{"compound": "In₂Hf₂O₇(010) surface", "space_group": "C2/m, No. 12", "system": "13.5 Å thick", "method": "GGA-PBE", "electron affinity [eV]": 4.3}
{"compound": "Nb₂GeSe(100) surface", "space_group": "Imm2, No. 44", "system": "6.9 Å thick", "method": "PBE+SOC", "work function [eV]": 4.4}
{"compound": "AlN", "space_group": "Fm-3m", "system": "(110) surface, 15.7 Å film", "method": "GGA-PBEsol", "electron affinity [eV]": 3.3, "experiment": "AlN (phase not stated): electron affinity = 1.9 eV (clean surface, approximate)"}
{"compound": "Mg₂SnS₃", "space_group": "P3̄m1, No. 164", "system": "bromine at the sulfur position (next to 3 Mg and 3 Sn), 1 out of 27", "method": "GGA-PBEsol", "lattice constant a [Å]": 3.770, "lattice constant c [Å]": 9.673, "mean distance from the doped site to its 6 nearest neighbours [Å]": 2.924, "change in volume per atom [%]": 0.947}
{"compound": "ordered In₀.₅Ga₀.₅AlO₃", "space_group": "R3, No. 146", "method": "GGA-PBE", "volume [Å³/atom]": 10}
{"compound": "TaMoS3Se", "space_group": "P3m1", "method": "GGA-PBE", "density of states within about 0.4 eV of the Fermi level [states/eV per atom]": 0.340}
{"compound": "Ba2AgSb", "space_group": "Fm-3m", "system": "(110) surface, 11.6 Å film", "method": "GGA-PBE", "electron affinity [eV]": 2.7}
{"compound": "Ga₂AlAs₃", "space_group": "Imm2, No. 44", "system": "tellurium at the arsenic position (next to 1 Al and 3 Ga), (001)-oriented, in-plane biaxial strain of +0.75%, 1 of 15 sites doped", "method": "GGA-PBEsol", "remark": "doubtful", "lattice constant c [Å]": 5.701}
{"compound": "Cd3ZnTe4", "space_group": "P-43m", "system": "neutral Cd interstitial, 32-atom cell, from the pure elements", "method": "r²SCAN", "formation energy [eV]": 2.0}
{"compound": "NbMoSe₄", "space_group": "Pmma, No. 51", "system": "two-dimensional (2D) nanosheet, 2L", "method": "PBE+D3(BJ)", "computed band gap [eV]": 0.0}
{"compound": "ordered In₀.₅Ga₀.₅Se₀.₅Te₀.₅", "space_group": "P3m1, No. 156", "system": "two-dimensional (2D) nanosheet, 2L", "method": "PBE+D3(BJ)", "remark": "doubtful", "electron affinity [eV]": 4.2}
{"compound": "antifluorite Li₂Se", "method": "GGA-PBEsol", "formation energy [eV/atom]": -1.2, "experiment": "formation enthalpy = -420.1 kJ/mol, or -1.451 eV/atom (298 K)"}
{"compound": "ordered In₀.₂Ga₀.₆Al₀.₂P₀.₄As₀.₆", "space_group": "Cm, No. 8", "method": "r2SCAN+D3(BJ)", "remark": "doubtful: it includes the strain energy of another functional's geometry", "energy of mixing from In4AlP2As3 and Ga4AlP2As3 in the Cm structure [meV/atom]": 6.468}
{"compound": "PtF₄(110) surface", "space_group": "Fdd2, No. 43", "system": "10.1 Å thick", "method": "AM05", "remark": "doubtful: it includes the strain energy of another functional's geometry", "surface energy [J/m2]": 0.7}
{"compound": "diamond cubic Si", "space_group": "Fd-3m", "system": "neutral Si vacancy, 32-atom cell", "method": "GGA-PBE", "mean outward shift of the defect site's first shell of neighbours [Å]": -0.107, "largest shift of a host atom [Å]": 0.107}
{"compound": "hexagonal ZnSe(101̄0) surface", "system": "13.8 Å thick", "method": "r²SCAN", "ionization energy [eV]": 5.9, "experiment": "ZnSe (phase not stated): ionisation energy = 6.82 eV (photothreshold)"}
{"compound": "ordered W₀.₅Mo₀.₅Si₂(110) surface", "space_group": "C2/m, No. 12", "system": "11.8 Å thick", "method": "AM05", "work function [eV]": 4.9}
{"compound": "Ti₂NbVSi₈", "space_group": "C222, No. 21", "method": "GGA-PBEsol", "density of states within about 0.4 eV of the Fermi level [states/eV per atom]": 0.324}
{"compound": "ordered As₂Se₀.₅S₂.₅", "system": "two-dimensional (2D) nanosheet", "method": "LDA", "hole mass (harmonic mean over directions) [m_e]": 0.564}
{"compound": "Na2FeCdAs2", "space_group": "P-4m2", "system": "(001) surface, 14.4 Å film", "method": "GGA-PBEsol", "work function [eV]": 2.4}
{"compound": "Cd3HgS4", "space_group": "Cm", "method": "LDA", "mean electron effective mass [m_e]": 0.06}
{"compound": "Sb₂Te₃", "space_group": "R3̄m, No. 166", "system": "two-dimensional (2D) nanosheet, 2L", "method": "r²SCAN", "electron affinity [eV]": 4.2}
{"compound": "hexagonal MoP(112̄0) surface", "system": "14.6 Å thick", "method": "GGA-PBE", "surface energy [J/m2]": 2.4}
{"compound": "Sr2HfZrO6", "space_group": "I4/m", "method": "GGA-PBE", "lattice constant a [Å]": 5.797, "lattice constant c [Å]": 8.364}
{"compound": "Mn₃MgC", "space_group": "Pm3̄m, No. 221", "method": "r²SCAN", "remark": "doubtful", "volume [Å³/atom]": 13}
{"compound": "ordered Cs₂Hf₀.₅Zr₀.₅Br₆", "space_group": "R3̄m, No. 166", "method": "PET-OMat-S+D3(BJ) (machine-learned potential)", "elastic constant C44 [GPa]": 5.24, "highest zone-centre vibration of the computed cell [cm⁻¹]": 239.5, "Poisson's ratio (Hill average)": 0.314, "longitudinal speed of sound in a polycrystal [km/s]": 2.183, "transverse speed of sound in a polycrystal [km/s]": 1.137, "elastic Debye temperature [K]": 114.9}
{"compound": "Nb₂AlC MAX phase", "space_group": "P6₃/mmc, No. 194", "system": "neutral native niobium interstitial, 32-atom host supercell", "method": "GGA-PBEsol", "largest shift of a host atom [Å]": 1.756}
{"compound": "BiSb₃Te₆", "system": "neutral tellurium-site vacancy (site 6 of 6) in a sheet, 20-atom host supercell", "method": "GGA-PBEsol", "height between the outermost atoms [Å]": 7.337, "mean outward shift of the defect site's first shell of neighbours [Å]": -0.062, "largest shift of a host atom [Å]": 0.202}
{"compound": "zinc-blende SnC(110) surface", "space_group": "F4̄3m, No. 216", "system": "3.6 Å film with H-terminated surfaces", "method": "GGA-PBE", "ionization energy [eV]": 5.0}
{"compound": "Sb2Se2Te", "space_group": "R3m", "system": "sheet, 3 layers", "method": "HSE06@PBE", "remark": "doubtful", "electron affinity [eV]": 4.1}
{"compound": "wurtzite HgTe", "method": "SevenNet-0 (machine-learned potential)", "volume [Å³/atom]": 37, "experiment": "HgTe (F-43m): volume = 33.85 Å³/atom (diffraction)"}
{"compound": "PbCdTe₂", "space_group": "R3̄m, No. 166", "method": "GGA-PBE", "lattice constant a [Å]": 4.493, "lattice constant c [Å]": 21.92}